First-principles data

| crystal | symmetry | case | functional | result | expt. |
|---|---|---|---|---|---|
| B3FeMnNi2 (111) surface | Pnma, no. 62 | - | r2SCAN | work function Φ 4.6 eV | - |
| rhombohedral barium titanate | R3m, no. 160 | - | HSE06 | volume 13 Å³ per atom | volume = 12.84 Å³/atom (diffraction) |
| Li3MgSi4 | C2, no. 5 | - | r2SCAN | magnetic moment 0.0 μB/atom | - |
| Se4Y3 | Pm-3m, no. 221 | - | r²SCAN+rVV10 | magnetic moment 0.0 μB/atom | - |
| MoO3Sm | Pnma, no. 62 | - | r²SCAN+U | crystal density 7.63 g/cm³; energy above the lowest-energy combination of other phases -44 meV per atom | - |
| AlAs4GeMgTl | I-4, no. 82 | - | HSE06 | computed band-gap energy 1.1 eV | - |
| Ge3VY | P63/mmc, no. 194 | - | r2SCAN | maximum magnetic moment on an individual atom 1.45 μB; magnetization 0.00 T; magnitude of the spin polarization at the Fermi level 0.00 %; ferromagnetic stabilization energy relative to the lowest competing magnetic order -122 meV per magnetic atom | - |
| As3LiSi3 | Pbam, no. 55 | - | HSE06 | computed band-gap energy 1.8 eV | - |
| AsGe2Mg4Ni6O16 | R3m, no. 160 | double counting: following, bands: r2scan, kelvin: 600, wavelength: 5000 | r²SCAN+DMFT at 600 K with no U on the anions | paramagnetic gap from the DMFT optics calculation 0.0 eV; DMFT reflectance at 5000 nm 89 %; absorption coefficient at a wavelength of 5000 nm from dynamical mean-field theory 18.8 per μm; ratio of DMFT to DFT optical spectral weight up to 0.5 eV 57 %; share of incident solar energy absorbed by a flat surface in DMFT 86 %; DMFT luminous transmittance of a 10 nm thick metallic film 95 % | - |
| N4Si2W | P63/mmc, no. 194 | - | r2SCAN | formation energy per atom -1.1 eV per atom | - |
| Al2AsLiS2 | I-4m2, no. 119 | temperature: 300 | r2SCAN | maximum directional lattice thermal conductivity at 300 K from the Boltzmann transport equation with r2SCAN 44.86 W/(m K); κ_L (avg., isotopically pure, 300 K, r2SCAN-BTE) 34.48 W/(m K); four-phonon (4ph) share of scattering among the phonons responsible for heat transport at 300 K from the Peierls–Boltzmann equation in r2SCAN 10.5 %; thermal-conductivity-weighted median phonon mean free path at 300 K from r2SCAN BTE calculations 154.7 nm; lattice thermal conductivity along the a axis at 300 K from the Boltzmann transport equation with r2SCAN 44.86 W/(m K); lattice contribution to the thermal conductivity along b at 300 K (Boltzmann transport, r2SCAN meta-GGA) 44.86 W/(m K) | - |
| Cu3KP2Rb2 | R-3m, no. 166 | - | HSE06 | computed band-gap energy 2.1 eV | - |
| Al2S4Te | I4/m, no. 87 | - | HSE06+D3 | volume 22 Å³ per atom | - |
| AgCuTe4W | I222, no. 23 | temperature: 600, bands: hse06, carriers: holes, doping: 19 | phonons at Γ and the response to a field (r²SCAN) | static relative permittivity supplied to AMSET 9.3; effective polar-mode energy E_po 14 meV | - |
| Cu3S2Se | P-3m1, no. 164 | - | r2SCAN | volume 18 Å³ per atom | - |
| HfMo2O8 | Pmn21 | - | r²SCAN+rVV10 | magnetic moment 0.0 μB/atom | - |